Pt₃Mn [P6₃/mmc, #194], in the MnFe₃ lattice by r2SCAN -> c33 653.9 GPa, c44 89.48 GPa, ν_VRH 0.371, longitudinal wave speed c_L in a polycrystal 5.359 km/s, polycrystalline transverse sound velocity 2.430 km/s, Debye temperature from elastic constants 346.8 K
HgCa₂O₃ [Immm, #71] by BLYP -> lowest ω_opt(Γ) (< 0 if imaginary) 61.72 cm^-1
orthorhombic Cu₂BaSe₂, under biaxial strain of +3% in the (001) plane by HSE06 -> calculated band gap 1.72 eV; vs lab value: unstrained Cu2BaSe2 (Pnma): band gap = 1.8 eV (powder, 295 K, diffuse reflectance)
bcc SF6 [Im-3m], at 4 GPa by LC-ωPBE -> calculated band gap 15.44 eV
PbZnPt₃Sb [P1, #1] by vdW-DF2 -> electronic DOS in a window of about ±0.4 eV centered on the Fermi energy 0.373 states/eV per atom
Ge8H19AlCl2N2 [P21] by HSE06+D3 -> calculated direct gap E_g,dir 4.112 eV, hole effective mass m_h* harmonically averaged over directions 2.441 mₑ
CrRbI₃ [C2/m, #12], FM ordering by PBEsol -> net magnetization 0.80 μB/atom
Zr2TiS4Se2 [P3m1], +3% uniaxial strain along [11-20] by HSE06+D3 -> strain averaged over the two transverse directions -0.527 %